First-principles data

## trigonal Sr2GeMnO6 [P-3m1, trigonal]
PBE0 results
remark: not the ground state
theoretical Eg: 4.75 eV

## orthorhombic GaAl5As6 [Pmm2, orthorhombic]
DFT (PBE) results
theoretical Eg: 1.43 eV

## hexagonal InB2N3 [P63/mcm, hexagonal]
r²SCAN+rVV10 results
theoretical Eg: 2.65 eV

## tetragonal YSc2InN4 [I-4m2, tetragonal], +2.4% biaxial strain in the (110) plane
HSEsol results
theoretical Eg: 1.51 eV

## trigonal Mg4As2O9 [P-3c1, trigonal], -1.2% biaxial strain in the (0001) plane
r2SCAN meta-GGA results
theoretical Eg: 3.90 eV

## tetragonal ordered Hf0.75Zr0.25O2 [P-4m2, tetragonal]
PBE0 results
theoretical Eg: 6.83 eV

## monoclinic In2GaN3 [Cc, monoclinic]
RPBE results
theoretical Eg: 0.00 eV

## GaAlPSb [Pmm2], +2.25% shear strain between [010] and [001]
DFT (PBE) results
theoretical Eg: 0.33 eV

## trigonal Mg3Li2Au [P-3m1, trigonal], +1.5% biaxial strain in the (10-10) plane, other dimensions held
DFT (PBEsol) results
theoretical Eg: 0.00 eV

## rhombohedral MgGeN2 [R3m, rhombohedral]
PW91 results
theoretical Eg: 0.00 eV
measured: MgGeN2 (Pna21): band gap 4.28 eV (film, optical transmittance)

## tetragonal Rb3NbO8 [I-42m, tetragonal], -1.5% biaxial strain in the (100) plane
HSE06@PBE results
theoretical Eg: 5.20 eV

## trigonal Fe8CuNi3 [P-3m1, trigonal], at 4 GPa
SCAN results
theoretical Eg: 0.00 eV

## tetragonal Ba2LiInO4 [P4/mmm, tetragonal]
HSE06@PBE results
theoretical Eg: 2.57 eV

## HfSn3S7Se [P3m1], at 4.5 GPa
PBE+D3(BJ) results
theoretical Eg: 0.47 eV

## rock-salt NaBr, -0.75% biaxial strain in the (111) plane
GW (G0W0@PBE) results
theoretical Eg: 6.49 eV
measured: unstrained NaBr (Fm-3m): band gap 7.1 eV

## rhombohedral ordered Ge0.5Si2.5N4 [R-3m, rhombohedral]
rSCAN results
theoretical Eg: 2.92 eV